Q: What does DFT (PBEsol) give for MnCoGe (P63/mmc) (-2% biaxial strain in the (0001) plane)?
A: The a-axis lattice constant is 3.942 Å, the cell length c is 5.076 Å, the mass density is 9.066 g cm⁻³, the average nearest-neighbor distance is 2.363 Å, the shortest bond length from Co to its first coordination sphere is 2.276 Å and the longest Co–neighbour distance in the first coordination sphere is 2.606 Å.
In experiments on unstrained MnCoGe (P63/mmc), a = 4.067, c = 5.284 Å (neutron diffraction).

Task: estimate the MACE-MPA-0 (machine-learned potential) result for TiLa₂SnO₆ (R3̄).
Answer: softest optical mode frequency at q = 0 (negative if unstable) -116.3 cm-1

Task: estimate the DFT (PBE) result for ScY₂LaO₆ (R3).
Answer: me* 0.89 m_0

Q: What does r2SCAN meta-GGA give for Sr2Cu2SiGe (Pmm2) (+2% biaxial strain in the (001) plane)?
A: The DOS within ~0.2 eV of EF is 0.473 states/eV per atom.

Task: estimate the r2SCAN meta-GGA result for a sheet of WSe₂.
Answer: calculated bandgap energy 1.64 eV

Task: estimate the DFT (PBEsol) result for γ-Ni₃Mo.
Answer: formation enthalpy -0.12 eV atom⁻¹

Q: What does PBE+D3(BJ) give for Sn₂GePb (Pmm2) (+3.6% shear strain between [010] and [001])?
A: The DOS within ~0.2 eV of EF is 0.139 states/eV per atom.

Task: estimate the PET-OMat-S (machine-learned potential) result for Ga₂Mg₄O₇ (P6₃/mmc).
Answer: V/N 11.6 Å³ per atom

Q: What does DFT (PBEsol) give for spinel Cr₂CuSe₄ (+0.8% uniaxial strain along [001])?
A: The net spin moment is 0.74 Bohr magnetons per atom.
In the lab, unstrained Cr2CuSe4 (Fd-3m) shows a saturation moment per atom of 0.68 μB (5 K, magnetometry).

Task: estimate the PBE+D3(BJ) result for MgCd2Zn2S5 (R3m).
Answer: harmonic mean of the directional hole effective masses 0.496 m_0

Task: estimate the PBE0 result for ZnTe.
Answer: calculated min. direct gap 2.495 eV
Experiment gives ZnTe (F-43m) a band gap of 2.2 eV (sphalerite).

Q: What does mBJ give for Sn₃SiO₈ (R3̄) (+0.8% biaxial strain in the (0001) plane)?
A: The harmonic mean of the directional hole effective masses is 2.314 m_0.

Task: estimate the MACE-MPA-0 (machine-learned potential) result for Pd₅Fe₃ (Pm) (remark: without LO-TO splitting).
Answer: highest Γ-point phonon frequency 245 cm-1

Q: What does optB88-vdW+U give for BiMnLaO (P4/nmm) (at 4 GPa)?
A: The net spin moment is 0.00 Bohr magnetons per atom.

Task: estimate the PET-MAD-S 1.6 (machine-learned potential) result for YSc2In2N5 (R3m).
Answer: formation enthalpy -1.25 eV atom⁻¹

Q: What does r2SCAN meta-GGA give for Cu₃LaBa₂O₇ (Pmmm) (at 2.5 GPa)?
A: The V/N is 13.5 Å³ per atom.

Task: estimate the TPSS result for HfSiO₄ (P2₁) (remark: doubtful: it includes the strain energy of another functional's geometry).
Answer: formation enthalpy -3.08 eV atom⁻¹
As measured, HfSiO4 (I41/amd) has a formation enthalpy of -2050 kJ/mol (powder, 298 K, drop solution calorimetry).

Task: estimate the DFT-LDA result for Sn₃S₂Se₄ (C2/m) (C2/m order with 33% unlike pairs) (remark: doubtful: it includes the strain energy of another functional's geometry).
Answer: formation enthalpy -0.39 eV atom⁻¹

Q: What does LAK give for NbW₇ (P4̄m2) (+1.6% uniaxial strain along [100])?
A: The V/N is 16.8 Å³ per atom.

Task: estimate the DFT (PBEsol) result for RuCoNiAl6 (P-3m1) (+2% biaxial strain in the (0001) plane).
Answer: out-of-plane strain ε⊥ for the (0001) orientation -1.978 %

Task: estimate the PBE0@PBE result for scheelite-type ZrSiO₄ (+2% biaxial strain in the (100) plane).
Answer: calculated bandgap energy 7.01 eV
When unstrained ZrSiO4 (amorphous) is measured, the band gap is 6.0 eV.

Task: estimate the SevenNet-0 (machine-learned potential) result for KPCO (R3m).
Answer: V/N 31.7 Å³ per atom

Q: What does DFT (PBE) give for FeNi (C2/m)?
A: The V/N is 11.4 Å³ per atom.
In experiments on FeNi (P4/mmm), the volume is 11.49 Å³/atom (diffraction).

Task: estimate the DFT-LDA result for MgSiN₂ (R3m).
Answer: formation enthalpy -1.13 eV atom⁻¹

Q: What does DFT (PBE) give for TiPbO₃ (Amm2) (+1% biaxial strain in the (001) plane)?
A: The V/N is 13.2 Å³ per atom.
Measurements on unstrained TiPbO3 (P4mm) find a volume of 12.63 Å³/atom (diffraction).

Q: What does DFT (PBE) give for ZrHf₂SiO₈ (Pmm2) (on the lattice of Hf2ZrTiO8) (remark: doubtful)?
A: The harmonic mean of the directional hole effective masses is 2.352 m_0.

Q: What does PBE+U give for cubic perovskite TiMgO₃?
A: The bulk elastic modulus is 180 GPa.
When TiMgO3 (R-3) is measured, the bulk modulus is 161 GPa (single crystal, high-pressure single-crystal X-ray diffraction).

Q: What does DFT (PBEsol) give for Nb₅ZrCN₅ (P3m1) (+1% uniaxial strain along [11-20])?
A: The DOS within ~0.4 eV of EF is 0.291 states/eV per atom, the E_strain is 1.477 meV per atom and the applied uniaxial stress (σ > 0 for tension) is 4.777 GPa.

Q: What does DFT (PBE) give for post-perovskite IrCaO₃ (-1% biaxial strain in the (001) plane) (remark: doubtful)?
A: The DOS within ~0.2 eV of EF is 0.486 states/eV per atom.

Q: What does SevenNet-l3i5 (machine-learned potential) give for ScLuY₂O₆ (P3m1) (P3m1 order with 30% unlike pairs)?
A: The formation enthalpy is -3.48 eV atom⁻¹.

Q: What does PET-OMAD-S (machine-learned potential) give for CdAgHf₂ (P4mm) (-1.5% biaxial strain in the (001) plane)?
A: The softest optical mode frequency at q = 0 (negative if unstable) is 81.23 cm-1.

Q: What does DFT (PBEsol) give for rock salt HfC (-1% biaxial strain in the (001) plane)?
A: The DOS within ~0.2 eV of EF is 0.143 states/eV per atom, the E_strain is 4.768 meV per atom and the average in-plane stress (tensile positive) is -6.450 GPa.